Computed values

| crystal | symmetry | experiment | functional | remark | energy of formation [eV per atom] |
|---|---|---|---|---|---|
| Ba4Sr2AlGaO2 | I4/mmm | - | r²SCAN | - | -1.27 |
| Ta3V3Si2Ge | P-6 | - | PBEsol | - | -0.53 |
| Ta<sub>2</sub>SnO<sub>6</sub> | C2/m | - | r2SCAN+rVV10 | doubtful: it includes the strain energy of another functional's geometry | -2.70 |
| NiIn<sub>2</sub> | Fddd | - | r2SCAN+rVV10 | - | -0.17 |
| K<sub>2</sub>PdS<sub>2</sub> | Cmc2<sub>1</sub> | - | AM05 | doubtful: it includes the strain energy of another functional's geometry | -0.94 |
| ZnGeSbP | I2<sub>1</sub>2<sub>1</sub>2<sub>1</sub> | - | PBEsol | - | -0.03 |
| Ag<sub>2</sub>FeSnS<sub>4</sub> | Pmn2<sub>1</sub> | Ag2FeSnS4 (I-42m): formation enthalpy = -322.1 kJ/mol (298 K, solid-state EMF) | PET-OMat-S (machine-learned potential) | not the ground state | -0.26 |
| Pd<sub>3</sub>Te<sub>4</sub> | Fd-3m | - | PBEsol | - | -0.32 |
| TaRh3 | P63/mmc | - | PBEsol | - | -0.59 |
| TaCoRu | Imma | - | PBEsol | - | -0.16 |
| SnGeHf<sub>2</sub>Br<sub>12</sub> | C2/m | - | WC | doubtful: it includes the strain energy of another functional's geometry | -1.25 |
| Nb6Si3S3TeSe2 | P31m | - | r2SCAN+D3(BJ) | - | -0.69 |